DFT results

Q: What does DFT-r2SCAN give for In$_2$Ag$_3$Ca in No. 12?
A: The mean atomic volume is 22.0 Å3/atom.

Task: estimate the DFT-r2SCAN result for Sr3Ga10TiO20 in C2/m.
Answer: mean atomic volume 12.9 Å3/atom

Q: What does DFT-r2SCAN give for Au$_2$Cu$_8$Ni in No. 12?
A: The mean atomic volume is 12.5 Å3/atom.

Q: What does DFT-r2SCAN give for YPmLi$_2$S$_4$ in No. 10?
A: The mean atomic volume is 21.1 Å3/atom.

Task: estimate the r2SCAN+U result for CoLi$_2$NaF$_6$ in No. 1.
Answer: mean atomic volume 10.8 Å3/atom

Task: estimate the DFT-r2SCAN result for RuMnZr$_2$ in No. 123.
Answer: mean atomic volume 17.6 Å3/atom

Q: What does r2SCAN+rVV10 give for AsSe$_6$IF$_6$ in No. 13?
A: The mean atomic volume is 22.0 Å3/atom.
Experimentally, it has a volume of 22.54 Å³/atom (diffraction).

Q: What does r2SCAN+rVV10 give for Pu$_2$RbCl$_5$ in No. 140?
A: The mean atomic volume is 26.4 Å3/atom.